Calculated properties

CaAgCuSi2 (space group F222); PET-OMAD-S (machine-learned potential); highest Γ-point phonon frequency of the simulation cell: 437.9 cm^-1
Ca2Ni3Sn (space group R-3m); DFT-PBEsol; lowest ω_opt(Γ) (< 0 if imaginary): 53.56 cm^-1; ρ_ab (phonon-limited, 300 K): 34.64 uOhm cm; phonon contribution to the c-axis resistivity at room temperature: 14.13 uOhm cm; EPC constant λ: 0.316; mean free path l_e of conduction electrons at room temperature: 6.076 nm
TaRu5Si4 (space group P4/mmm), (110)-plane biaxial strain: +1.5%; DFT-PBEsol; mean atomic volume: 13.1 A^3/atom
Y6BiO12 (space group R-3), (11-20)-plane biaxial strain: -4.5%; MACE-MPA-0 (machine-learned potential); E_strain: 43.67 meV per atom; mean in-plane stress (negative in compression): -11.20 GPa
C54-titanium disilicide, [100] axis strained uniaxially by +1.2%; HSEsol (remark: without LO-TO splitting); ω_max(Γ): 457 cm^-1
HfNiBi (space group F-43m), (110)-plane biaxial strain: -3%; DFT-r2SCAN (remark: without LO-TO splitting); ω_max(Γ): 216 cm^-1
BeAg2GeS4 (space group I-4), +2.25% shear strain between [110] and [001]; PET-MAD-S 1.6 (machine-learned potential); E_strain: 0.802 meV per atom; tangential stress: 0.579 GPa
Mn2CoSn (space group F-43m); MS-PBEl; mean density of states in a window of roughly ±0.2 eV centred on E_F: 0.650 states/eV per atom; mean Fermi speed: 3.344 10⁵ m/s
orthorhombic silicon disulfide; r2SCAN+D3(BJ) (remark: without LO-TO splitting); ω_max(Γ): 626 cm^-1; vs observed: highest zone-centre phonon = 630 cm⁻¹ (bulk chain structure of edge-sharing tetrahedra, Raman)
bcc sulfur hexafluoride, under 8 GPa pressure; MACE-MPA-0+D3(BJ) (machine-learned potential); mean atomic volume: 11.7 A^3/atom; vs observed: SF6 (C2/m) at ambient pressure: volume = 12.64 Å³/atom (diffraction)
CdPb2S3 (space group Immm), (001) biaxial strain, ε_∥ = +1.6%, ε_⊥ = 0; DFT-HSE06; calculated smallest direct gap: 1.792 eV
Y2SiS (space group R-3m); PET-OMAD-S (machine-learned potential); bulk modulus B: 73 GPa
Mg2Ti4CN (space group P-3m1); DFT-r2SCAN; enthalpy of formation: -0.80 eV per atom
SrCaO2 (space group P4/mmm), at 8 GPa; DSH; calculated E_gap: 6.41 eV
BaPdSn2 (space group R-3m); DFT-PBEsol; mean atomic volume: 27.7 A^3/atom
CaGaAlSe4 (space group Cmcm); r2SCAN+rVV10; electron band mass: 0.45 m0
ordered Ba0.5Sr0.5Pb2As2 (space group P2/m); r2SCAN+rVV10 (remark: without LO-TO splitting); ω_max(Γ): 181 cm^-1
Ba3Lu2O7 (space group I4/mmm), under 6 GPa pressure; rev-vdW-DF2; calculated E_gap: 0.00 eV
La2Co3AgSi4 (space group C222); DFT-r2SCAN; calculated density: 6.550 g/cc; nearest-neighbor distance averaged over all atoms: 2.485 Å; cell parameter a: 5.892 Å; cell length b: 9.872 Å; unit cell dimension c: 5.883 Å; average distance from Ag to its 4 nearest neighbors: 2.524 Å
CaCuAl6 (space group P4/mmm); DFT-PBEsol; calculated E_gap: 0.00 eV
ordered KZnP0.5As0.5 (space group P-6m2); DFT-r2SCAN; electron band mass: 0.12 m0
RbCdClBr2 (space group P21/m); ωB97X; calculated E_gap: 8.82 eV
beta-GaSe (space group P63/mmc), +1% biaxial strain in the (10-10) plane; DD-RSH-CAM; calculated E_gap: 2.34 eV; vs observed: unstrained GaSe (P63/mmc): band gap = 2.0 eV
K2SCl6 (space group C2/m); HISS (remark: doubtful); directional harmonic mean hole mass ⟨1/m_h*⟩⁻¹: 1.885 m0